Task: estimate the HSE06 result for zinc silicon arsenide (ZnSiAs2) [R3m] (ε_biax = +2% in the (11-20) plane).
Answer: mean atomic volume 22.6 Å³/atom

Q: What does MACE-MPA-0 (machine-learned potential) give for Mg2PtAg [Fm-3m]?
A: The mean atomic volume is 17.0 Å³/atom.

Task: estimate the PBEsol result for Na3TaSe3S [Cm].
Answer: mean atomic volume 30.7 Å³/atom

Q: What does r2SCAN give for B2 CoGa [Pm-3m] (+1% strain applied along the [001] axis)?
A: The mean atomic volume is 11.5 Å³/atom.
When unstrained CoGa (Pm-3m) is measured, the volume is 11.98 Å³/atom (diffraction).

Q: What does HSE06+D3(BJ) give for TiZr3SeTe7 [Pm]?
A: The mean atomic volume is 26.4 Å³/atom.

Task: estimate the HSE06 result for Pb2AlTaO6 [Fm-3m] (at 1.5 GPa).
Answer: mean atomic volume 11.9 Å³/atom

Task: estimate the HSE06 result for SrZrPd2 [P4/mmm] (-1% biaxial strain in the (001) plane).
Answer: mean atomic volume 21.9 Å³/atom

Task: estimate the HSE06 result for yttrium dialuminide (YAl2) [P6/mmm].
Answer: mean atomic volume 20.9 Å³/atom